Calculated properties

compound	symmetry	case	functional	calculated energy band gap [eV]	observed
Ge₃S₃SeTe₂	P31m	on the lattice of Hf3S3SeTe2	r²SCAN+D3(BJ)-ATM	0.0	-
AlSBr	C2/m	-	DD-PBE0	5.5	-
CaLa₂YRu	P4/mmm	on the lattice of SrLa2YRu	HISS+SOC	0.0	-
RbKHgP	P6₃mc	on the lattice of RbKNaP	DFT-PBEsol	0.0	-
CsRb₃K₂As₂	P3m1	at 1 GPa	HISS	0.8	-
MgBi4O8	P-1	-2% biaxial strain in the (001) plane	HISS	2.7	-
MgPbPAs	I2₁2₁2₁	-	DFT (LDA)	0.3	-
CaLa₂Hg₃	P4/mmm	-	r²SCAN+SOC	0.0	-
Cu₂CdGeS₂Se₂	Fmm2	-	DFT-r2SCAN	0.5	-
CuPtAl₂	Cmmm	on the lattice of IrPtAl2	DFT-HSE06	0.0	-
NbO	Pm-3m	+1% uniaxial strain along [111]	DFT-HSE06	0.0	unstrained NbO (Pm-3m): band gap = 0 eV (a metal, no gap)
RbLi₅O₆	Imm2	-	DSH	7.1	-